As measured, AgF (Fm-3m) has a volume of 14.89 Å³/atom (diffraction). According to PBEsol, rocksalt AgF (Fm$\bar{3}$m, #225) has an average volume per atom of 14.6 Å³ per atom.
At the SevenNet-l3i5 (machine-learned potential) level, Zn2InGaO5 (P63/mmc) (+1.5% biaxial strain in the (0001) plane) shows an average volume per atom of 12.5 Å³ per atom.
At the PET-MAD-S 1.6 (machine-learned potential) level, TaTi$_4$C$_5$ (R$\bar{3}$m, #166) (+1.5% (0001) biaxial strain) shows an average volume per atom of 10.6 Å³ per atom.
When unstrained HfO2 (P21/c) is measured, the volume is 11.53 Å³/atom (diffraction). According to PBEsol, monoclinic HfO$_2$ (-1% (100) biaxial strain) has an average volume per atom of 11.2 Å³ per atom.
At the PET-OMAD-S (machine-learned potential) level, W$_3$MoO$_{12}$ (I4mm, #107) (+0.5% (001) biaxial strain) shows an average volume per atom of 14.0 Å³ per atom.
In the lab, SnO2 (P42/mnm) shows a volume of 11.97 Å³/atom (diffraction). At the revPBE level, rutile SnO$_2$ (P4$_2$/mnm, #136) shows an average volume per atom of 13.2 Å³ per atom.
At the PBEsol level, BiCuSeO (P4/nmm, #129) shows an average volume per atom of 16.9 Å³ per atom.
At the PBE+D4 level, Cd$_2$Cl$_3$Br (P3m1, #156) shows an average volume per atom of 26.1 Å³ per atom.
According to SevenNet-0 (machine-learned potential), HfZr2Ti2N5 (I4/mmm) (+1.2% biaxial strain in the (110) plane) has an average volume per atom of 11.4 Å³ per atom.
At the MACE-MPA-0 (machine-learned potential) level, H$_2$TaNbSe$_6$ (Fm$\bar{3}$m, #225) (at 4 gigapascals) shows an average volume per atom of 24.0 Å³ per atom.
When Ru (P63/mmc) is measured, the volume is 13.55 Å³/atom (diffraction). According to PBE, Ru (Fm-3m) has an average volume per atom of 13.8 Å³ per atom.
According to PET-OMat-S (machine-learned potential), Ir$_6$Li$_6$Zn$_2$SnGe (Fmm2, #42) has an average volume per atom of 14.0 Å³ per atom.
At the PBE level, Ti$_3$NbO$_8$ (P2/m, #10) (-3% (100) biaxial strain) shows an average volume per atom of 10.7 Å³ per atom.
According to PET-OMAD-S (machine-learned potential), CaSrSn$_2$O$_6$ (P4/mmm, #123) (at 8 gigapascals) has an average volume per atom of 12.6 Å³ per atom.
At the PET-OMat-S (machine-learned potential) level, Al$_5$In$_3$P$_2$N$_2$Sb$_4$ (Cm, #8) shows an average volume per atom of 23.3 Å³ per atom.
In experiments on unstrained ZrRuSi (P-62m), the volume is 15.78 Å³/atom (diffraction). According to PBE, ZrRuSi (P$\bar{6}$2m, #189) (-1% (0001) biaxial strain) has an average volume per atom of 15.9 Å³ per atom.
According to PBEsol, CaPbZr$_2$O$_6$ (Pmm2, #25) has an average volume per atom of 14.2 Å³ per atom.
At the PBEsol level, MgCd$_4$Zn$_3$O$_8$ (Pm, #6) shows an average volume per atom of 13.9 Å³ per atom.
According to PET-OMAD-S+D3(BJ) (machine-learned potential), Al$_5$P$_3$As$_2$ (Imm2, #44) has an average volume per atom of 20.8 Å³ per atom.
According to PBEsol, CaCdF$_4$ (P4/mmm, #123) has an average volume per atom of 13.2 Å³ per atom.
At the PBEsol level, Sc3GaN4 (Pmmm) shows an average volume per atom of 10.8 Å³ per atom.
At the PBE level, Fe2Ni (I4/mmm) (+0.8% biaxial strain in the (001) plane) shows an average volume per atom of 11.5 Å³ per atom.
According to r²SCAN, CrH$_2$ (Fm$\bar{3}$m, #225) (remark: not the ground state; doubtful) has an average volume per atom of 6.8 Å³ per atom.
According to PET-OMAD-S (machine-learned potential), Cu$_6$SbAsS$_8$ (Pm, #6) has an average volume per atom of 18.3 Å³ per atom.
In the lab, ZrW2 (Fd-3m) shows a volume of 18.51 Å³/atom (diffraction). According to r²SCAN, ZrW$_2$ (Fd$\bar{3}$m, #227) has an average volume per atom of 18.5 Å³ per atom.
In experiments on BiSe (Fm-3m) at ambient pressure, the volume is 26.87 Å³/atom (diffraction). According to PBE+D4, rocksalt BiSe (at 1 gigapascals) has an average volume per atom of 27.6 Å³ per atom.
At the PBEsol level, GeZrCSn (P3m1, #156) shows an average volume per atom of 19.5 Å³ per atom.
When HfN (Fm-3m) is measured, the volume is 11.53 Å³/atom (diffraction). At the MS2 level, HfN (F$\bar{4}$3m, #216) shows an average volume per atom of 14.4 Å³ per atom.
According to SevenNet-0 (machine-learned potential), MnFe2Pt (P3m1) has an average volume per atom of 12.9 Å³ per atom.
According to PBEsol, PbZrO2Se (P4/mmm) (at 5 GPa) has an average volume per atom of 17.8 Å³ per atom.
When unstrained PdSn (Pnma) is measured, the volume is 18.74 Å³/atom (diffraction). According to PBEsol, PdSn (Pnma, #62) (+2% (100) biaxial strain) has an average volume per atom of 19.2 Å³ per atom.
Measurements on PbHfO3 (Pbam) find a volume of 14.12 Å³/atom (diffraction). According to PET-OMat-S (machine-learned potential), cubic PbHfO3 (Pm-3m) has an average volume per atom of 14.3 Å³ per atom.